1. rhombohedral ScLu$_2$AlO$_6$ (R3, #146): BLYP (remark: doubtful) CBM effective mass 0.91 m₀
2. tetragonal MoHfCN (P4/mmm, #123): LDA (VWN) electronic density of states near the Fermi level (within about 0.2 eV) 0.592 states/eV per atom, mean magnitude of the group velocity on the Fermi surface 5.370 10⁵ m/s
3. trigonal Ge$_2$Sc$_2$Te$_5$ (P$\bar{3}$m1, #164): r2SCAN meta-GGA (remark: doubtful: it includes the strain energy of another functional's geometry) formation energy -0.76 eV per atom
4. rutile hafnia: GGA-PBE density 9.143 g/cm3, mean nearest-neighbour distance 2.098 Å, lattice parameter along the a axis 4.865 Å, c lattice constant 3.230 Å, avg. NN distance at the Hf site (6 neighbors) 2.099 Å [observed: HfO2 (tetragonal, P42/nmc): density = 10.01 g/cm³ (high-temperature phase)]
5. cubic aluminum nitride (AlN) (Fm$\bar{3}$m, #225): GGA-PBE average ε$_∞$ 5.114, zero-frequency electronic refractive index (directional average) 2.261, signed birefringence (n$_ε$ − n$_ω$) 0.000 [observed: AlN (P63mc): electronic permittivity = 4.6, refractive index = 2.15 (at 413.3 nm)]
6. trigonal zinc silicon nitride (ZnSiN$_2$) (P3m1, #156), +2.4% biaxial strain parallel to (0001): PET-OMat-S (machine-learned potential) energy relative to the unstrained structure 13.84 meV/atom, average in-plane stress (tensile positive) 8.493 GPa
7. trigonal ScGe$_2$SbTe$_5$ (P3m1, #156), +0.75% biaxial strain parallel to (0001): HSE03 calculated E$_g$^dir 0.580 eV
8. hexagonal CsVI$_3$ (P6$_3$/mmc, #194), AFM, alternating (10$\bar{1}$0) planes: r2SCAN meta-GGA average volume per atom 40.6 Å3/atom [observed: CsVI3 (P63/mmc): volume = 38.72 Å³/atom (diffraction)]